First-principles data

EAM (force field) predicts that AgAl7 (space group Pmmm) has a VRH shear modulus G of 26.52 GPa, an E_Hill of 72.12 GPa, an isotropic Poisson ratio (VRH) of 0.360, an isotropic aggregate VP of 5.721 km/s, a speed of sound (shear waves, polycrystal) of 2.677 km/s and an elastic Debye temperature θD of 351.4 K. LAK predicts that CaSnSeTe (space group Pmm2) has a theoretical direct gap Eg,dir of 0.673 eV. r²SCAN predicts that ordered AlP0.5Sb0.5 (space group R3m) (at a pressure of 2 GPa) (remark: without LO-TO splitting) has a maximum zone-center phonon frequency (no LO-TO splitting) of 433 cm-1. PET-MAD-S 1.6 (machine-learned potential) gives Zn2Cd4SeTe5 (space group P3m1) a VRH shear modulus G of 15.34 GPa, an E_Hill of 40.98 GPa, a C11 of 66.03 GPa, a C12 of 29.23 GPa, a C13 of 27.15 GPa and a C33 of 76.43 GPa. HSE06 predicts that rutile (titanium dioxide) has a lowest zone-center optical phonon frequency (negative if imaginary) of 76.30 cm-1. optPBE-vdW predicts that PdAl2 (space group Fm-3m) (+2.4% biaxial strain in the (001) plane) has a mean density of states in a window of roughly ±0.2 eV centred on EF of 0.398 states/eV per atom, a mean Fermi velocity ⟨vF⟩ of 10.27 10⁵ m/s, an E_strain of 7.899 meV atom⁻¹ and an average in-plane normal stress (+ tensile, − compressive) of 2.914 GPa. HSE06+D3(BJ) predicts that NSe2O (space group P-1) (at a pressure of 1 GPa) has a theoretical energy band gap of 1.49 eV. HSE06 predicts that NiSn (space group P63/mmc) (under uniaxial strain of -1.5% in the [0001] direction) has a mean density of states in a window of roughly ±0.2 eV centred on EF of 0.377 states/eV per atom, a mean Fermi velocity ⟨vF⟩ of 9.881 10⁵ m/s, an E_strain of 1.967 meV atom⁻¹ and a uniaxial stress (+ tensile, − compressive) of -2.295 GPa. BLYP+D3 gives Ba2SeSI2 (space group C2) a theoretical energy band gap of 0.76 eV. HSE06 predicts that YCo3B2 (space group P6/mmm) (at 15 GPa) (remark: without LO-TO splitting) has a maximum zone-center phonon frequency (no LO-TO splitting) of 660 cm-1. PBEsol+D3 gives Cs2SnCl5Br (space group I4mm) an average electron effective mass of 0.48 m₀. PBEsol predicts that CsGaTe2 (space group P42/m) has a formation energy per atom of -0.65 eV atom⁻¹. r²SCAN+SOC predicts that FrLuTe2 (space group P63/mmc) has a hole eff. mass (directional harmonic avg.) of 0.361 m₀. r²SCAN predicts that TaRuP (space group F-43m) has an average electron effective mass of 0.30 m₀. HSE06 predicts that HfRuIrTl (space group F-43m) (in the HfRuIrAl lattice) has a mean density of states in a window of roughly ±0.2 eV centred on EF of 0.073 states/eV per atom. LDA gives 3R-tantalum disulfide (space group R3m) (under uniaxial strain of -2% in the [0001] direction) a volume of 18.0 A^3/atom. As measured, unstrained TaS2 (Fmm2) has a volume of 35.06 Å³/atom (diffraction).